With CHGNet 0.3.0 (machine-learned potential), we obtain for tetragonal MoCs2OBr5 (space group #107) ((001)-plane biaxial strain: +1.5%) a volume of 37.5 Å³/atom.
Calculations on cubic PtV (space group #221) with PET-OMat-S (machine-learned potential) yield a volume of 15.1 Å³/atom. Measurements on PtV (P4/mmm) find a volume of 14.08 Å³/atom (diffraction).
With r2SCAN+rVV10, we obtain for 1T-TaSe2 (+1.6% [11-20] uniaxial strain) a volume of 22.4 Å³/atom. As measured, unstrained TaSe2 (P63/mmc) has a volume of 21.75 Å³/atom (diffraction).
With DFT-r2SCAN, we obtain for monoclinic Cd3ZnMg2Se2Te4 (space group #5) a volume of 31.2 Å³/atom.
With DFT-HSE06, we obtain for monoclinic BiVO4 a volume of 12.7 Å³/atom. In the lab, it shows a volume of 12.88 Å³/atom (295 K, diffraction).
Calculations on R-Nb2O5 (space group #12) (-1% [010] uniaxial strain) with DFT (LDA) yield a volume of 13.9 Å³/atom. Measurements on unstrained Nb2O5 (C2/m) find a volume of 14.64 Å³/atom (diffraction).
With PET-MAD-S 1.6 (machine-learned potential), we obtain for tetragonal WNbTi2N2 (space group #99) a volume of 12.3 Å³/atom.
With DFT-PBEsol, we obtain for orthorhombic GaY3Se2 (space group #71) ((001)-plane biaxial strain: +2%) a volume of 24.2 Å³/atom.